When monoclinic In$_{2}$H$_{2}$O$_{2}$SeS (space group Pm) is calculated with HLE16, the average ε$_{∞}$ is 4.038 and the directionally averaged long-wavelength refractive index is 2.010.
We ran PBEsol on orthorhombic CaLiAuAl (space group Cmc2$_{1}$) and found that its formation energy from the elements is -0.53 eV atom⁻¹.
We ran PBEsol on tetragonal Mg$_{4}$CuTl (space group I422) and found that its lowest zone-center optical phonon frequency (negative if imaginary) is 73.70 cm^-1.
We ran HSE06 on orthorhombic Mg$_{2}$ZnSTe$_{2}$ (space group Imm2) and found that its computed E$_{g}$^dir is 2.498 eV and its hole eff. mass (directional harmonic avg.) is 0.424 m0.
When hexagonal ordered Ge$_{0.75}$Si$_{0.25}$ (space group P$\bar{6}$m2) is calculated with WC (remark: doubtful: it includes the strain energy of another functional's geometry), the formation energy from the elements is 0.03 eV atom⁻¹.
We ran r2SCAN on orthorhombic CuZn$_{2}$Si (space group Pmm2) (on the lattice of CuZn2Al) and found that its ⟨d$_{NN}$⟩ is 2.632 angstrom and its average distance from the Si site to its 12 nearest neighbors is 2.679 angstrom.
When rhombohedral Ba$_{3}$Cd$_{3}$SbAs$_{2}$H$_{3}$ (space group R3) is calculated with r2SCAN+SOC, the hole eff. mass (directional harmonic avg.) is 0.223 m0.
When triclinic LiAgIn$_{2}$SeS$_{3}$ (space group P1) is calculated with PBEsol, the K$_{0}$ is 46 GPa.
When La2YO3 (space group P-3m1) (-1.2% biaxial strain in the (0001) plane) is calculated with r2SCAN, the electronic density of states near the Fermi level (within about 0.2 eV) is 0.466 states/eV per atom, the energy relative to the unstrained structure is 2.218 meV atom⁻¹ and the half-trace of the in-plane stress tensor (compression negative) is -1.938 GPa.
When cubic TaW$_{2}$Ru (space group F$\bar{4}$3m) is calculated with LDA (remark: doubtful), the Fermi-surface average of v$_{F}$ is 4.189 10⁵ m/s.
Measurements on LiAlSi2O6 (C2/c) find a volume of 9.71 Å³/atom (54 K, diffraction). When orthorhombic LiAlSi$_{2}$O$_{6}$ (space group C222) is calculated with MACE-MPA-0+D3(BJ) (machine-learned potential), the volume per atom is 13.2 Å^3/atom.
When Sc4Al3Ga (space group Cm) is calculated with r2SCAN, the formation energy from the elements is -0.50 eV atom⁻¹.
We ran LDA on tetragonal Ti$_{2}$Pt$_{2}$GeSi (space group P$\bar{4}$m2) (-1.2% biaxial strain in the (001) plane) and found that its computed E$_{gap}$ is 0.82 eV.
When MoPt2-type WPt$_{2}$ (-1.5% uniaxial strain along [100]) is calculated with r2SCAN, the electronic density of states near the Fermi level (within about 0.2 eV) is 0.528 states/eV per atom, the Fermi-surface average of v$_{F}$ is 5.979 10⁵ m/s, the energy relative to the unstrained structure is 4.313 meV atom⁻¹ and the uniaxial stress (+ tensile, − compressive) is -6.479 GPa.
When tetragonal ZrTaSi (space group I4/mmm) is calculated with optB88-vdW, the formation energy from the elements is -0.66 eV atom⁻¹.
When triclinic AlPSSe$_{3}$ (space group P1) is calculated with OFR2, the volume per atom is 24.8 Å^3/atom.
When rhombohedral YInS$_{3}$ (space group R3c) is calculated with BEEF-vdW, the formation energy from the elements is -1.36 eV atom⁻¹.
Experimentally, Cu2HgI4 (I-42m) has a band gap of 1.96 eV (film, optical measurement). We ran r2SCAN on beta-Cu2HgI4 (space group I-42m) (+1.5% uniaxial strain along [001]) and found that its computed E$_{g}$^dir is 0.861 eV.
When cubic PdTl$_{2}$F$_{6}$ (space group Fm$\bar{3}$m) is calculated with r2SCAN+SOC, the volume per atom is 17.3 Å^3/atom.
We ran LDA on Ta$_{3}$AlC$_{2}$ MAX phase and found that its electronic density of states near the Fermi level (within about 0.4 eV) is 0.199 states/eV per atom.
When hexagonal K$_{2}$Ag$_{2}$SeTe (space group P$\bar{6}$m2) is calculated with HISS, the volume per atom is 30.1 Å^3/atom.
Experimentally, Fe (Im-3m) has a volume of 11.64 Å³/atom (10 K, diffraction). When hcp Fe (space group P6$_{3}$/mmc) is calculated with HISS, the volume per atom is 9.4 Å^3/atom.
Experimentally, unstrained Ti3Ir (Pm-3n) has a volume of 15.71 Å³/atom (diffraction). When A15 Ti$_{3}$Ir (+3.6% biaxial strain in the (001) plane) is calculated with HSE12s, the volume per atom is 15.6 Å^3/atom.
We ran optB88-vdW on orthorhombic IrB (space group Cmcm) and found that its electronic density of states near the Fermi level (within about 0.2 eV) is 0.121 states/eV per atom and its energy difference ΔE with respect to the P4/nmm phase is -38.51 meV atom⁻¹.
We ran PBEsol on tetragonal V$_{2}$AgPd$_{5}$ (space group I4/mmm) (remark: not the ground state) and found that its magnetization M is 0.43 μ_B/atom.
We ran PBEsol on trigonal BaMgCu$_{2}$Al$_{2}$ (space group P$\bar{3}$m1) and found that its formation energy from the elements is -0.18 eV atom⁻¹.
Measurements on KC (I41/acd) find a highest zone-centre phonon of 1821 cm⁻¹ (powder, Raman). When orthorhombic KC (space group Immm) is calculated with r2SCAN (remark: without LO-TO splitting), the highest optical phonon frequency at Γ is 1879 cm^-1.
When cubic TiCu$_{2}$Ga (space group F$\bar{4}$3m) is calculated with PBEsol, the volume per atom is 13.2 Å^3/atom.
When tetragonal BaAg$_{2}$AuZn (space group I4mm) is calculated with MS-B86bl, the electronic density of states near the Fermi level (within about 0.2 eV) is 0.401 states/eV per atom.
When TeO3 (space group R-3c) (+1.5% uniaxial strain along [0001]) is calculated with PET-OMAD-S (machine-learned potential), the energy relative to the unstrained structure is 1.348 meV atom⁻¹ and the uniaxial stress (+ tensile, − compressive) is 2.356 GPa.
We ran rev-vdW-DF2 on CdI2-type SiS2 (space group P-3m1) (+1% uniaxial strain along [11-20]) and found that its computed E$_{gap}$ is 1.22 eV.
We ran TPSS on monoclinic SrCd$_{2}$C$_{3}$N$_{6}$ (space group C2/m) (remark: doubtful: it includes the strain energy of another functional's geometry) and found that its enthalpy of mixing ΔH$_{mix}$ from the R$\bar{3}$m end members CdCN$_{2}$ and SrCN$_{2}$ is 5.131 meV atom⁻¹.